Simulation summary

We ran r2SCAN meta-GGA on iron disilicide [Cmce] and found that its cell parameter a is 9.814 Å, its lattice parameter b is 7.704 Å, its unit cell dimension c is 7.755 Å, its ρ$_{calc}$ is 5.075 g/cm^3, its mean nearest-neighbour (NN) spacing is 2.310 Å and its shortest Fe nearest-neighbor distance is 2.309 Å. When it is measured, a = 9.879, b = 7.801, c = 7.837 Å (polycrystal, 295 K, powder X-ray diffraction, on the paper's own axes) and the density is 4.94 g/cm³ (298 K, X-ray density). We ran r²SCAN+rVV10 on SnGeTe3 [P-31m] (-2% biaxial strain in the (0001) plane) and found that its cell parameter a is 7.022 Å, its unit cell dimension c is 7.310 Å, its ρ$_{calc}$ is 6.109 g/cm^3, its mean nearest-neighbour (NN) spacing is 2.644 Å, its shortest center-to-vertex distance in the Sn coordination polyhedron is 3.064 Å and its longest Sn–neighbour distance in the first coordination sphere is 3.064 Å. We ran DFT (PBEsol) on HfFe2B2 [I4/mmm] (+1.5% biaxial strain in the (001) plane) and found that its cell parameter a is 3.421 Å, its unit cell dimension c is 8.779 Å, its ρ$_{calc}$ is 10.08 g/cm^3, its mean nearest-neighbour (NN) spacing is 2.113 Å, its shortest center-to-vertex distance in the Hf coordination polyhedron is 2.591 Å and its longest Hf–neighbour distance in the first coordination sphere is 2.783 Å. We ran DFT (PBEsol) on MgS2O7 [P-1] and found that its cell parameter a is 4.925 Å, its lattice parameter b is 6.952 Å, its unit cell dimension c is 8.294 Å, its ρ$_{calc}$ is 2.442 g/cm^3 and its mean nearest-neighbour (NN) spacing is 1.527 Å. We ran DFT (PBEsol) on RuNi$_{5}$ [Amm2] and found that its cell parameter a is 4.059 Å, its lattice parameter b is 2.501 Å, its unit cell dimension c is 12.98 Å, its ρ$_{calc}$ is 9.943 g/cm^3, its mean nearest-neighbour (NN) spacing is 2.465 Å and its shortest center-to-vertex distance in the Ni coordination polyhedron is 2.449 Å. We ran r2SCAN meta-GGA on Sc$_{4}$Ni$_{6}$SiGe [P-3m1] (+1.6% uniaxial strain along [11-20]) and found that its cell parameter a is 4.991 Å, its unit cell dimension c is 7.716 Å, its ρ$_{calc}$ is 6.253 g/cm^3, its mean nearest-neighbour (NN) spacing is 2.519 Å, its shortest center-to-vertex distance in the Ge coordination polyhedron is 2.450 Å and its longest Ge–neighbour distance in the first coordination sphere is 2.459 Å. When HfTiPt$_{9}$In [I4/mmm] (at 4 GPa) is calculated with r2SCAN meta-GGA, the cell parameter a is 5.603 Å, the unit cell dimension c is 23.76 Å, the ρ$_{calc}$ is 18.67 g/cm^3, the mean nearest-neighbour (NN) spacing is 2.750 Å, the shortest center-to-vertex distance in the Ti coordination polyhedron is 2.712 Å and the longest Ti–neighbour distance in the first coordination sphere is 2.816 Å. We ran r2SCAN meta-GGA on silver aluminum diselenide [Amm2] and found that its cell parameter a is 8.363 Å, its lattice parameter b is 8.118 Å, its unit cell dimension c is 11.79 Å, its ρ$_{calc}$ is 4.860 g/cm^3 and its mean nearest-neighbour (NN) spacing is 2.434 Å. Measurements on AgAlSe2 (chalcopyrite, I-42d) find a density of 5.07 g/cm³ (X-ray). When In6GaP2Sb5 [R3m] (at 3 GPa) is calculated with r2SCAN meta-GGA, the cell parameter a is 4.384 Å, the unit cell dimension c is 75.60 Å, the ρ$_{calc}$ is 5.658 g/cm^3, the mean nearest-neighbour (NN) spacing is 2.643 Å, the shortest center-to-vertex distance in the Sb coordination polyhedron is 2.736 Å and the longest Sb–neighbour distance in the first coordination sphere is 2.791 Å. When C4O2S4 [P21/c] is calculated with HSE06+D3, the cell parameter a is 4.047 Å, the lattice parameter b is 10.91 Å, the unit cell dimension c is 8.451 Å, the ρ$_{calc}$ is 1.922 g/cm^3, the mean nearest-neighbour (NN) spacing is 1.443 Å and the angle between the a and c axes of the conventional cell is 105.4 deg. Experiment gives C4O2S4 (P21/c) a = 3.932, b = 10.886, c = 8.3 Å (on the paper's own axes). When Ag8InSn2 [C2/m] is calculated with DFT (PBEsol) (remark: doubtful), the cell parameter a is 15.34 Å. We ran r²SCAN+D3(BJ) on C$_{4}$H$_{6}$N$_{4}$O$_{3}$S$_{2}$ [P-1] and found that its cell parameter a is 5.238 Å, its lattice parameter b is 8.815 Å, its unit cell dimension c is 9.225 Å, its ρ$_{calc}$ is 1.857 g/cm^3 and its mean nearest-neighbour (NN) spacing is 1.223 Å. As measured, C4H6N4O3S2 (P-1) has a = 5.318, b = 9.065, c = 9.43 Å (single crystal, single-crystal X-ray diffraction, on the paper's own axes). When Sn$_{2}$Ge$_{13}$Si [P3m1] is calculated with r2SCAN meta-GGA, the cell parameter a is 4.075 Å, the unit cell dimension c is 26.82 Å, the ρ$_{calc}$ is 5.208 g/cm^3 and the mean nearest-neighbour (NN) spacing is 2.473 Å. We ran r2SCAN meta-GGA on PbSiGe$_{6}$ [I-4] (-0.75% biaxial strain in the (110) plane) and found that its cell parameter a is 5.784 Å, its unit cell dimension c is 11.50 Å, its ρ$_{calc}$ is 5.793 g/cm^3, its mean nearest-neighbour (NN) spacing is 2.462 Å, its shortest center-to-vertex distance in the Ge coordination polyhedron is 2.419 Å and its longest Ge–neighbour distance in the first coordination sphere is 2.667 Å. When C22H17N [C2] (at 3 GPa) is calculated with HSE06+D3, the cell parameter a is 10.47 Å, the lattice parameter b is 11.19 Å, the unit cell dimension c is 5.640 Å, the ρ$_{calc}$ is 1.489 g/cm^3, the mean nearest-neighbour (NN) spacing is 1.124 Å and the shortest center-to-vertex distance in the H coordination polyhedron is 1.075 Å. When In$_{2}$Al$_{4}$As$_{5}$Bi [P3m1] (-2.25% biaxial strain in the (0001) plane) is calculated with HSE06 hybrid DFT, the cell parameter a is 4.084 Å, the unit cell dimension c is 20.91 Å, the ρ$_{calc}$ is 5.065 g/cm^3, the mean nearest-neighbour (NN) spacing is 2.496 Å, the shortest center-to-vertex distance in the Bi coordination polyhedron is 2.622 Å and the longest Bi–neighbour distance in the first coordination sphere is 2.720 Å.